DFT results

Compound; Space group; Case; Theory; Remark; Result; measured
Li2TlAlSe4; I-4; -; GGA-PBEsol; -; volume 24.8 Å3/atom; -
Al3GaSb3P; R3m; -; HSE; -; "harmonic average of the effective mass of holes over crystal directions 0.195 m0; energy relative to the composition-weighted average of Ga4Sb3P and Al4Sb3P in their P-43m forms 2.034 meV/atom"; -
Sc2Al3; P4/m; -; HSE; -; formation energy from the elements -0.47 eV atom⁻¹; -
BeZn2PbTe4; P-42m; -; PET-OMat-S (machine-learned potential); -; lowest zone-center optical phonon frequency (negative if imaginary) 37.08 1/cm; -
Ba2MgF6; I4/mmm; +1.5% biaxial strain in the (001) plane; PET-MAD-S 1.6+D3(BJ) (machine-learned potential); -; volume 14.8 Å3/atom; -
Al2ZrO5; Cmcm; +1% biaxial strain in the (001) plane; GW (G0W0 from r2SCAN); -; computed band gap 7.12 eV; -
Tl2HfBr6 (thallium hafnium bromide); C2/m; -; PET-MAD-S 1.6 (machine-learned potential); -; volume 33.1 Å3/atom; -
MgHgGe2As4; I-4; -; PET-OMAD-S (machine-learned potential); -; lowest zone-center optical phonon frequency (negative if imaginary) 31.59 1/cm; -
In3Te4; R-3m; +1% (0001) biaxial strain, out-of-plane dimension fixed; rVV10; without LO-TO splitting; ω_max(Γ) 135 1/cm; -
Ag7Sn; Fm-3m; +1% isotropic strain within the (111) plane; GGA-PBEsol; -; volume 17.6 Å3/atom; -
chalcopyrite copper aluminium disulphide; -; -; LDA; -; computed minimum direct band gap 1.645 eV; band gap 3.45 eV
Y4CuZn; P4/mmm; -; GGA-PBEsol; -; "electronic DOS in a window of about ±0.2 eV centered on the Fermi energy 1.347 states/eV per atom; Voigt–Reuss–Hill shear modulus 29.34 GPa; modulus of elasticity (Hill average) 74.66 GPa; C11 87.16 GPa; C12 41.21 GPa; C13 38.71 GPa"; -
α-stannous sulfide; -; -; GGA-PBEsol; doubtful: it relaxed to a cell whose proportions differ from the given one's by over 8%; volume 23.5 Å3/atom; volume 24.31 Å³/atom (diffraction)
Ti4ZnInN2; P-6m2; uniaxial strain ε = -2% along [1-100]; r²SCAN; -; volume 13.5 Å3/atom; -
PdCuZn; I4mm; -; PET-OMAD-S (machine-learned potential); without LO-TO splitting; ω_max(Γ) 208 1/cm; -
MgCdZnO3; P-3m1; -1% uniaxial strain along [0001]; GGA-PBEsol; -; volume 10.6 Å3/atom; -